Computed values

formula, symmetry, case, experiment, theory, remark, result
ordered Ga0.5Al0.5N (11-20), No. 156, 4.8 Å thick layer, -, PET-MAD-S 1.6 (machine-learned potential), -, surface energy 2.3 J/m²
KNaTeO3, P3, -, -, GGA-PBEsol, -, hole mass (harmonic mean over directions) 1.827 m_e; highest zone-centre vibration of the computed cell 738.6 cm⁻¹
LaIn3, Pm-3m, "neutral In vacancy, 32-atom cell, La-rich", -, GGA-PBE, -, formation energy 0.8 eV
InGa5N6, No. 156, "neutral vacant Ga site (Va_Ga) (site 5 of 5), periodic cell with 36 atoms", -, HSE, -, calculated gap between filled and empty levels 0.713 eV; net spin moment of the cell 2.999 μB; largest spin moment on one atom 0.530 μB
Hf2ZrC3 (001), No. 71, 14.7 Å thick layer, -, GGA-PBEsol, -, density of states within about 0.2 eV of the Fermi level 0.300 states/eV per atom
ZnGeN2, No. 160, "neutral interstitial O (O_i), biaxially strained by -0.8% in the (0001) plane (ordered-cell indices), supercell of 28 atoms, chemical potentials of the pure elements", -, r2SCAN+rVV10, doubtful: it includes the strain energy of another functional's geometry, formation energy 1.1 eV
W2Ta2SeSTe6, Pm, -, -, GGA-PBEsol, -, density 9.253 g/cm³; mean distance to the nearest neighbour 2.670 Å; lattice constant a 6.256 Å; lattice constant b 3.361 Å; lattice constant c 13.72 Å; β of the conventional cell 92.35 °
Sc6In2GaN9, No. 162, -, -, PET-OMat-S+D3(BJ) (machine-learned potential), -, bulk modulus 198 GPa
Ta2Mo2CN3, No. 156, "neutral vacant N site (Va_N) (site 1 of 3), periodic cell with 32 atoms", -, GGA-PBEsol, -, mean outward shift of the defect site's first shell of neighbours 0.017 Å; largest shift of a host atom 0.081 Å
Ba2Bi3 (010), No. 71, 3.9 Å thick layer, -, GGA-PBEsol, -, density of states within about 0.2 eV of the Fermi level 1.299 states/eV per atom
NiSi, No. 59, "Al atom occupying a Si lattice site (Al_Si), 1/16 substitution", -, r²SCAN, -, substitution energy -0.4 eV
monoclinic Cu2GeS3 (010), No. 9, 5.6 Å thick layer, "bulk Cu2GeS3 (Cc): band gap 1.65 eV (powder, 295 K, quantum-efficiency edge)", HSEsol, -, calculated band gap 0.7 eV
NbWSe3Te, No. 156, -, -, r2SCAN+D3(BJ), -, lattice constant a 3.437 Å; lattice constant c 13.13 Å
ordered In0.5Al0.5As0.5Sb0.5 (11-20), No. 160, 6.6 Å thick layer, -, HSE, -, ionization potential 5.3 eV
GaBP2, P3m1, "(11-20) surface, 3.5 Å film", -, HSE06@PBE, -, calculated smallest direct gap 2.025 eV
α-CsSO2F (010), No. 62, 12.6 Å thick layer, -, HSE, -, ionization potential 7.5 eV
Sc2YN3 (110), No. 139, 9.3 Å thick layer, -, GGA-PBE, -, density of states within about 0.2 eV of the Fermi level 0.015 states/eV per atom
NaAg2, No. 191, -, -, GGA-PBE, -, density of states within about 0.4 eV of the Fermi level 0.263 states/eV per atom
CsCl-type BeCo, -, -, "a = 2.606 Å (CsCl type), density 6.307 g/cm³ (X-ray density)", GGA-PBEsol, -, lattice constant a 2.565 Å; density 6.688 g/cm³; mean distance to the nearest neighbour 2.221 Å; mean distance from Be to its 8 nearest neighbours 2.221 Å
GaGeTe, R-3m, -, -, MACE-MPA-0+D3(BJ) (machine-learned potential), -, volume 27 Å³ per atom
ordered SnS1.5Te0.5, No. 156, "neutral antisite S on the Sn sublattice (S_Sn) (next to 6 S), periodic cell with 24 atoms", -, r2SCAN+rVV10, -, density of states within about 0.4 eV of the Fermi level 0.248 states/eV per atom
diamond-cubic Ge (110), -, 10.0 Å layer with hydrogen surface passivation, -, GGA-PBE, -, electron affinity 3.8 eV
ZnSiN2 (11-20), No. 160, 9.1 Å thick layer, -, HSE06@PBE, -, calculated smallest direct gap 2.581 eV
Sb2STe2, R3m, -, -, MACE-MPA-0+D3(BJ) (machine-learned potential), -, shear modulus (Hill average) 19.16 GPa; Young's modulus (Hill average) 50.62 GPa; elastic constant C11 75.56 GPa; elastic constant C12 32.16 GPa; elastic constant C13 37.19 GPa; elastic constant C33 61.30 GPa